Simulation summary

Within BLYP, cubic tin dioxide [No. 227] (ε_[110] = -1.2%, uniaxial) is found to have an atomic volume of 16 Å3/atom. When unstrained SnO2 (P42/mnm) is measured, the volume is 11.92 Å³/atom (diffraction). tetragonal Mo3Nb2Ta [No. 139] was studied in PBEsol, where its atomic volume equals 16 Å3/atom. Within SevenNet-0 (machine-learned potential), Fe9Co2Mn [P4/mmm] is found to have an atomic volume of 11 Å3/atom. rhombohedral SnCd4O5 [No. 160] (at 8 GPa) was studied in r2SCAN, where its atomic volume equals 15 Å3/atom. orthorhombic MoTiTa2Si4 [No. 25] (ε_[010] = -0.5%, uniaxial) was studied in r2SCAN, where its atomic volume equals 15 Å3/atom. Within HSE06, orthorhombic PbBaNCl [No. 25] (at 6 GPa) is found to have an atomic volume of 24 Å3/atom. Within r²SCAN+rVV10, PtTaCl6 [C2/m] is found to have an atomic volume of 24 Å3/atom. Within SevenNet-l3i5 (machine-learned potential), hexagonal Bi2HgHf6 [No. 189] (remark: doubtful: it relaxed to a cell whose proportions differ from the given one's by over 8%) is found to have an atomic volume of 23 Å3/atom. Within PET-MAD-S 1.6 (machine-learned potential), tetragonal Mo4Hf3 [No. 139] is found to have an atomic volume of 18 Å3/atom. Within PBEsol, monoclinic Pt3CuCo4 [No. 8] is found to have an atomic volume of 13 Å3/atom. cubic Zn3BeS4 [No. 215] was studied in PBEsol, where its atomic volume equals 18 Å3/atom. Within PBEsol, monoclinic IrSbP [No. 14] ((001) in-plane biaxial strain of +1.6%) is found to have an atomic volume of 19 Å3/atom. Within rev-vdW-DF2, Ti2AsPSe8 [C2/m] (-2.4% biaxial strain in the (001) plane) is found to have an atomic volume of 21 Å3/atom. Within PBEsol, monoclinic In2CuSn2 [No. 12] is found to have an atomic volume of 23 Å3/atom. tetragonal AlNa2H5 [No. 123] was studied in HSE06, where its atomic volume equals 12 Å3/atom. tetragonal Ir3MnLa2P4 [No. 115] was studied in r2SCAN, where its atomic volume equals 17 Å3/atom. Within LDA, Se2I [C2/m] is found to have an atomic volume of 29 Å3/atom. monoclinic Ta2YLaO8 [No. 5] ((001) in-plane biaxial strain of +1%) was studied in PBEsol, where its atomic volume equals 13 Å3/atom. Within rMS-RPBEl, tetragonal SnCaS2 [No. 129] (relaxed from the Pmn2_1 phase) is found to have an atomic volume of 25 Å3/atom. Within r2SCAN, orthorhombic NiCo [No. 51] (at 20 GPa) is found to have an atomic volume of 10 Å3/atom. Within LDA, tetragonal Al2CdMn [No. 139] (remark: not the ground state) is found to have an atomic volume of 14 Å3/atom. orthorhombic AlWO4 [No. 65] was studied in MACE-MPA-0 (machine-learned potential) (remark: doubtful: it relaxed to a cell whose proportions differ from the given one's by over 8%), where its atomic volume equals 11 Å3/atom. In the lab, AlWO4 (C2/m) shows a volume of 9.78 Å³/atom (diffraction). Within SevenNet-l3i5 (machine-learned potential), tetragonal Au5Ru4 [No. 139] is found to have an atomic volume of 17 Å3/atom. Within PET-OMat-S (machine-learned potential), orthorhombic SnNi5 [No. 65] ((001) in-plane biaxial strain of +2%) is found to have an atomic volume of 12 Å3/atom. cubic AlAuPdHf [No. 216] was studied in r2SCAN, where its atomic volume equals 17 Å3/atom. hexagonal gallium(III) selenide [No. 169] was studied in r2SCAN, where its atomic volume equals 25 Å3/atom. As measured, Ga2Se3 (Cc) has a volume of 24.56 Å³/atom (diffraction). Within rVV10, cubic AlIrCo [No. 216] (parallel spins) is found to have an atomic volume of 16 Å3/atom. Within r²SCAN+D3(BJ), tetragonal Zr4Mg5 [No. 139] ((110) in-plane biaxial strain of +2%) is found to have an atomic volume of 23 Å3/atom. Within vdW-DF-C09, chalcopyrite cadmium germanium phosphide [No. 122] is found to have an atomic volume of 23 Å3/atom. In experiments on it, the volume is 22.15 Å³/atom (diffraction). Within PET-OMat-S (machine-learned potential), orthorhombic MgCa3 [No. 63] is found to have an atomic volume of 37 Å3/atom. tetragonal ZrCaN2 [No. 129] was studied in r2SCAN, where its atomic volume equals 16 Å3/atom. rhombohedral Co3MnHf2 [No. 166] ((0001) in-plane biaxial strain of -1.5%) was studied in r2SCAN (remark: doubtful), where its atomic volume equals 14 Å3/atom.